Calculated properties

[LDA] KCrS2 (R-3m), -1.2% biaxial strain in the (0001) plane: net spin moment = 0.75 μ_B/atom
[PBEsol] Y2Sc2InN5 (P1), P1 order with 63% unlike pairs: electron band mass = 0.34 mₑ
[PBEsol] ZrSn₃S₄Se₄ (P3m1) (remark: doubtful: it includes the strain energy of another functional's geometry): E_form = -0.64 eV atom⁻¹
[PBE+D3(BJ)] Cd3Sn5O8 (Imm2): atomic volume = 17.2 Å³/atom
[PBEsol] β-PbF₂ (remark: without LO-TO splitting): top zone-centre optical mode = 249 cm-1; vs experimental value: highest zone-centre phonon 257 cm⁻¹ (300 K, Raman scattering)
[r2SCAN] Ag₃Sb (Pmm2), -2% (100) biaxial strain: unit-cell edge length a = 3.298 Å, lattice parameter b = 4.617 Å, c lattice constant = 5.136 Å, density = 9.457 g/cm3, mean nearest-neighbor separation = 2.904 Å, shortest Ag–neighbor distance in the first coordination shell = 2.878 Å; vs experimental value: Ag3Sb (Pmm2): a = 3.008, b = 4.828, c = 5.214 Å (on the paper's own axes); unstrained Ag3Sb (dyscrasite, Pmm2): density 9.74 g/cm³
[LDA] Li (P6₃/mmc): atomic volume = 19.1 Å³/atom; vs experimental value: volume 21.34 Å³/atom (78 K, diffraction)
[PW91] NiFe (C2/m), -3% uniaxial strain along [010]: net spin moment = 1.56 μ_B/atom; vs experimental value: unstrained Fe0.5Ni0.5 (alloy, Fm-3m): saturation moment per atom 1.65 μB (magnetisation)